Formula	Space group	Case	Functional	Remark	Result	expt.
monoclinic H4FeMnO4	#10	Al_Mn defect, 1 in 4	rVV10	not the ground state	cell length a 4.610 Å; lattice constant b 3.271 Å; c 5.698 Å; ⟨dNN⟩ (dopant site, 6-fold coordination) 1.938 Å; ΔV_atom/V_atom -2.032 %	-
monoclinic KSb	#14	-	PBE	-	cell length a 7.297 Å; lattice constant b 7.094 Å; c 13.58 Å; ρ_calc 3.355 g/cc; average nearest-neighbor distance 3.239 Å; β (conventional cell) 115.0 degrees	a = 7.156, b = 6.917, c = 13.355 Å (diffraction, on the paper's own axes), density = 3.571 g/cm³ (LiAs type, single crystal, X-ray density, X-ray diffraction)
cubic Ti12AlIn3N4	#229	C_N defect, 25% C	PBE	-	cell length a 8.389 Å; ⟨dNN⟩ (dopant site, 6-fold coordination) 2.109 Å; ΔV_atom/V_atom 0.785 %	-
orthorhombic GeSiO4	#20	N_O defect (site 1 of 2), 1 in 16	r2SCAN	-	cell length a 7.056 Å; lattice constant b 7.098 Å; c 6.920 Å; ⟨dNN⟩ (dopant site, 2-fold coordination) 1.770 Å; ΔV_atom/V_atom 0.809 %	-
Ba2ZnMoO6	Fm-3m	-	r2SCAN	-	cell length a 8.117 Å	a = 8.103 Å
Na3As-type Na3P	-	Se_P defect, 1 in 6	PBE	-	cell length a 5.003 Å; c 8.977 Å; ⟨dNN⟩ (dopant site, 11-fold coordination) 3.187 Å; ΔV_atom/V_atom 3.303 %	-
cubic Ni4TiSiO8	#216	Ga_Ni defect, 1 in 8	PBEsol	-	cell length a 8.170 Å; ⟨dNN⟩ (dopant site, 6-fold coordination) 1.997 Å; ΔV_atom/V_atom 0.824 %	-
CdPO3	R3	-	PBE+D3(BJ)	-	cell length a 5.611 Å; c 18.55 Å; ρ_calc 3.771 g/cc; average nearest-neighbor distance 1.701 Å; Cd–neighbour distance averaged over the 3 closest atoms 2.247 Å	-
trigonal CdZn5O6	#156	Mg_Zn defect (site 3 of 5), 5% Mg	LDA	-	cell length a 3.224 Å; c 15.91 Å; ⟨dNN⟩ (dopant site, 4-fold coordination) 1.954 Å; ΔV_atom/V_atom 0.050 %	-
cubic PbSiO3	#221	-	PBEsol	-	cell length a 3.707 Å	-
tetragonal ThGeTe	#139	P_Te defect, 1 in 10	r2SCAN	-	cell length a 4.205 Å; c 18.36 Å; ⟨dNN⟩ (dopant site, 9-fold coordination) 3.443 Å; ΔV_atom/V_atom -1.474 %	-
alpha-cristobalite SiO2	-	-	PBEsol	-	cell length a 5.017 Å; c 6.981 Å; ρ_calc 2.271 g/cc; average nearest-neighbor distance 1.630 Å; closest atom–atom distance 1.630 Å	a = 4.97, c = 6.93 Å (low cristobalite), density = 2.26 g/cm³ (cristobalite, X-ray density, phase in fly ash sintered at 1200 C, X-ray diffraction)
tetragonal Mo2CuNiAl8	#123	Sn_Al defect, 1 in 16	PBEsol	-	cell length a 6.138 Å; c 5.539 Å; ⟨dNN⟩ (dopant site, 10-fold coordination) 2.879 Å; ΔV_atom/V_atom 1.454 %	-
triclinic Sc2BiSbSe4Te2	#1	-	PBE+D3(BJ)	-	cell length a 4.004 Å; lattice constant b 6.937 Å; c 9.867 Å	-
rhombohedral CdSnSeTe	#160	-	PBEsol	-	cell length a 4.242 Å; c 20.33 Å; ρ_calc 6.880 g/cc; average nearest-neighbor distance 2.919 Å; closest atom–atom distance 2.843 Å	-
monoclinic Y2GaAlN4	#10	-	PBEsol	-	cell length a 5.425 Å; lattice constant b 3.236 Å; c 5.606 Å	-
monoclinic SnHgSeTe	#6	In_Hg defect (next to 1 Se and 5 Te), under -1.6% of biaxial strain in the (100) plane ({100} on the underlying tetragonal axes), 1 in 8	rVV10	-	cell length a 4.429 Å; lattice constant b 4.261 Å; c 12.33 Å; ⟨dNN⟩ (dopant site, 6-fold coordination) 3.059 Å; ΔV_atom/V_atom -0.016 %	-
monoclinic Ba3Al2TiO8	#8	-	PBEsol	-	cell length a 14.21 Å; lattice constant b 3.808 Å; c 7.825 Å	-
tetragonal CSi3	#115	-	PBEsol	-	cell length a 3.410 Å; c 5.011 Å	-
monoclinic In3GaSe4	#6	-	PBE+D3(BJ)	-	cell length a 6.883 Å; lattice constant b 3.965 Å; c 8.521 Å; ρ_calc 5.412 g/cc; average nearest-neighbor distance 2.587 Å; β (conventional cell) 105.6 degrees	-
HfZrO4	Pc	-	PBE	-	cell length a 5.175 Å; lattice constant b 5.227 Å; c 5.365 Å; ρ_calc 7.747 g/cc; average nearest-neighbor distance 2.090 Å; β (conventional cell) 99.66 degrees	-
sudovikovite (PtSe2)	-	P_Se defect, 8.33% P	r2SCAN+D3(BJ)	-	cell length a 3.738 Å; c 4.985 Å; ⟨dNN⟩ (dopant site, 3-fold coordination) 2.383 Å; ΔV_atom/V_atom -3.944 %	-
monoclinic MoCrSi4	#12	-	PBEsol	-	cell length a 8.273 Å; lattice constant b 3.132 Å; c 6.242 Å; ρ_calc 5.769 g/cc; average nearest-neighbor distance 2.519 Å; Mo–neighbour distance averaged over the 10 closest atoms 2.575 Å	-
trigonal InGa3S4	#156	Zn_Ga defect (site 1 of 3), 1 in 12	PBE+D3(BJ)	-	cell length a 3.683 Å; c 15.41 Å; ⟨dNN⟩ (dopant site, 4-fold coordination) 2.367 Å; ΔV_atom/V_atom -0.745 %	-